First-principles data

LDA run on hexagonal YMn6Ge6 [#191] finished: density of states within about 0.4 eV of the Fermi level = 0.699 states/eV per atom, spin polarisation near the Fermi level = 16.17 %, largest spin moment on one atom = 1.866 μB [measured: ordered moment = 1.98 μB (for Mn, 2 K, neutron diffraction)]